Computed values

At the DFT (r2SCAN) level, the (001) face of orthorhombic Ir2Ni (#71) (nonmagnetic calculation) shows a work function of 4.90 eV. At the an optimally tuned hybrid with spin-orbit coupling level, cubic caesium aluminate (CsAlO2) (#227) shows a computed bandgap of 7.56 eV. According to DFT (r2SCAN), the (211) face of cubic AuSc (#221) has a work function of 3.49 eV. At the r²SCAN with the gap of HSE06, with independent particles level, rhombohedral bismuth iron oxide shows a k (film, λ = 365 nm) of 0.05 and an optical constant n of the film at a wavelength of 365 nm of 3.18. At the G0W0@r²SCAN, with spin-orbit coupling where it matters, at 300 K level, orthorhombic stannous telluride (SnTe) (#62) shows a m*_DOS (electrons, G0W0) of 0.69 m₀. According to r²SCAN+U, Cu11V6O26 (P-1) has a phonon mean free path at 50% cumulative lattice thermal conductivity at 300 K (BTE, r2SCAN+U) of 24.7 nm and a relative weight of four-phonon processes in the scattering of heat-conducting phonons at 300 K (r2SCAN+U Boltzmann transport) of 12.2 %. At the DFT (r2SCAN) level, the (20-21) face of D019 PtCo3 shows a work function of 4.84 eV. According to hybrid DFT (HSE06), trigonal Sn2Bi2Te5 (#164) has a computed lowest direct bandgap of 0.83 eV, a D_calc of 6.88 g cm⁻³ and a signed distance to the hull of all other phases (positive above) of 3 meV per atom. At the AMSET without the carriers' screening of phonons (r²SCAN's bands fitted to HSE06's, with spin-orbit coupling) level, monoclinic ZnCu2SiTeS3 (#8) shows a fraction of hole scattering due to polar phonons in the pure crystal at 600 K of 94 %, a thermoelectric power factor (PF) anisotropy ratio, best/worst axis, with hole doping optimized for the best axis (AMSET, T = 600 K) of 19.8, a doping-optimised p-type AMSET power factor along the most favourable axis at 600 K of 48.2 μW/(cm K²), a σ (p = 10¹⁹ cm⁻³, 600 K, AMSET) of 18 S/cm and a hole drift mobility μ computed using AMSET at a carrier density of 10¹⁹ cm⁻³ and 600 K of 11 cm2/V·s. According to Boltzmann transport with scattering in proportion to the density of states (r²SCAN's bands fitted to HSE06's, with spin-orbit coupling), chalcopyrite zinc silicon diarsenide (temperature: 600, bands: hse06, doping: 20) has a Seebeck coefficient α with DOS-proportional scattering at an n-type carrier density of 10²⁰ cm⁻³ and 600 K of -119 μV/K and a Seebeck coefficient α at 600 K for 10²⁰ cm⁻³ hole doping with relaxation time τ ∝ 1/DOS of 89 μV/K. According to DFT (r2SCAN), Ho11Ni4Al9 (Cmmm) has a phonon-limited resistivity at 300 K along the most conductive direction (r2SCAN) of 25.82 μΩ cm. According to DFT (r2SCAN), the (11-1) surface of Cr5Se8 (C2/m) has a work function of 5.44 eV. At the DFT (r2SCAN) level, La2GdO3 (P-3m1) shows a shear modulus of 71 GPa and an elastic modulus (E) of 182 GPa. According to phonons alone in r²SCAN, at 300 K, hexagonal VNb2B6 (#191) has a r2SCAN electron mean free path at 300 K, including any spin-orbit correction of 6.9 nm and a ρph(300 K) of 11.70 μΩ cm. At the r²SCAN+U level, GdFeO3-type TiYO3 shows a largest local moment of 0.68 μ_B, a magnetization of 0.20 T and an energy change from FM to the most stable non-FM ordering of 5 meV per magnetic atom. When it is measured, the ordered moment is 0.77 μB (powder, for Ti, low temperature, neutron diffraction) and the saturation moment per atom is 0.166 μB (single crystal). At the r²SCAN+rVV10 level, RbSn3As3 (Pnma) shows a bulk modulus B of 24 GPa. At the r²SCAN with independent particles and HSE06's gap, where absorption reaches 1 per μm level, monoclinic Tl3KSe2 (#12) (remark: by direct transitions alone, 0.83 eV above the indirect gap) shows a photon energy at which the absorption coefficient reaches 1 μm⁻¹ of 1.61 eV. According to DFT (r2SCAN), tetragonal ordered Cd0.2Zn0.8S (#82) has a net spin moment of 0.00 Bohr magnetons per atom. According to DD-r²SCANH, CaIrO3-type magnesium metasilicate has an offset of the lowest direct gap above the band gap computed with DD-r²SCANH of 0.00 eV. According to r²SCAN, harmonic, D019 SnNi3 has a r²SCAN maximum phonon frequency ω_max of 272 cm^-1, a r2SCAN minimum phonon frequency ω_min over cell-doubling modes (< 0 if imaginary) of 82 cm^-1, an upper bound over lower bound of the lowest forbidden phonon frequency range (DFT-r2SCAN, 1 if there is none) of 1, a 1D u_rms(Sn) at 0 K (r2SCAN) of 0.0329 Å, an average vibrational frequency of Sn (r2SCAN) of 152 cm^-1 and a tin mean force constant ⟨F⟩ calculated with r2SCAN of 182 N/m. At the AMSET without the carriers' screening of phonons (r²SCAN's bands fitted to HSE06's, with spin-orbit coupling) level, Ag2ZnSnS4 (I-42m) shows a Fröhlich scattering fraction for electrons in the impurity-free crystal at 600 K of 94 %, an n-type power factor anisotropy at 600 K (AMSET, best-axis peak over worst-axis value at the same doping) of 1.3, an AMSET power factor at 600 K and optimal electron doping along the most favourable axis of 5.1 μW/(cm K²), an electrical conductivity at an electron concentration of 10¹⁹ cm⁻³ and 600 K (AMSET) of 127 S/cm and a μn from AMSET at 600 K and 10¹⁹ electrons/cm³ of 79 cm2/V·s. At the DFT (r2SCAN) level, the (10-12) surface of AlTi3N2 (P63/mmc) shows a surface energy γ of 2.06 J/m2. At the optB86b-vdW level, hexagonal lead diselenide (PbSe2) (#186) shows an atomic volume of 26.6 Å^3/atom. At the r²SCAN+rVV10 level, In3AsS3 (R3m) shows a D_calc of 4.84 g cm⁻³, a signed distance to the hull of all other phases (positive above) of 376 meV per atom and a cohesive energy of 3.17 eV/atom.